Computed values

| Compound | Space group | System | Theory | Remark | Result | experiment |
|---|---|---|---|---|---|---|
| Na2CaZrO4 | P1 | - | DFT-HSE06 | doubtful: it includes the strain energy of another functional's geometry | E − E(C2/m ordering) 9.007 meV per atom | - |
| C2 Hf1 Ta1 | Cm, monoclinic | - | PET-OMAD-S (machine-learned potential) | - | atomic volume 11.5 A^3/atom | - |
| rutile FeF2 | - | - | r2SCAN+rVV10 | - | largest single-site spin moment (m_max) 3.408 μ_B | ordered moment = 3.93 μB (rutile, single crystal, for Fe, high-energy nonresonant magnetic x-ray diffraction) |
| B1 N2 Sc1 | Pmm2, orthorhombic | - | vdW-DF2 | - | me* 0.53 m0 | - |
| Ge1 N4 Si2 | P21/m, monoclinic | - | DFT-PBE | - | computed VBM–CBM gap 3.49 eV | - |
| Y3AlO6 | R3 | -3.6% uniaxial strain along [11-20] | PET-MAD-S 1.6 (machine-learned potential) | - | energy relative to the unstrained structure 10.16 meV per atom; uniaxial stress σ (positive in tension) -6.737 GPa | - |
| In1 N2 Sc1 | P3m1, trigonal | (0001)-plane biaxial strain: +3.6% | GW (G₀W₀@PBE) | - | computed VBM–CBM gap 1.49 eV | - |
| MgCrO4 | Cmcm | -2% uniaxial strain along [001] | PET-OMAD-S (machine-learned potential) | - | atomic volume 12.0 A^3/atom | unstrained MgCrO4 (Cmcm): volume = 11.78 Å³/atom (diffraction) |
| N3 Ta1 W2 | P-3m1, trigonal | with the lattice vectors of TaNb2N3 | DFT-PBEsol | - | near-Fermi-level density of states (DOS, window half-width ≈ 0.2 eV) 0.507 states/eV per atom | - |
| Al1 Ga1 P1 Sb1 | Pmm2, orthorhombic | (010)-plane biaxial strain: -1% | DFT-PBEsol | - | lattice parameter along the a axis 4.048 Å; b 4.120 Å; c 5.744 Å; density 4.324 g/cc; mean NN distance 2.452 Å; minimum first-shell distance around Sb 2.588 Å | - |
| Ge2 Ta1 | P6222, hexagonal | - | DFT-PBE | - | near-Fermi-level density of states (DOS, window half-width ≈ 0.2 eV) 0.383 states/eV per atom | - |
| Ge1 N2 Zn1 | P3m1, trigonal | with the lattice vectors of ZnSiN2 | SevenNet-l3i5 (machine-learned potential) | without LO-TO splitting | top zone-centre optical mode 797 1/cm | unstrained Ge1 N2 Zn1 (Pna21): highest zone-centre phonon = 785.9 cm⁻¹ (single crystal, polarized micro-Raman) |
| Cd1 Mn1 S1 Se1 | P3m1, trigonal | FM spin arrangement | DFT-HSE06 | - | magnetic moment 1.25 μB/atom | - |
| SiGe | Iba2 | - | DFT-PBEsol | - | near-Fermi-level density of states (DOS, window half-width ≈ 0.2 eV) 0.148 states/eV per atom | - |
| Al5GaN6 | P31m | -1.5% uniaxial strain along [0001] | DFT (LDA) | - | energy relative to the unstrained structure 2.497 meV per atom; uniaxial stress σ (positive in tension) -5.053 GPa | - |
| Cu2 Ni1 | I4/mmm, tetragonal | with the lattice vectors of PtCu2 | DFT-r2SCAN | - | average electron speed at the Fermi level 4.562 10⁵ m/s | - |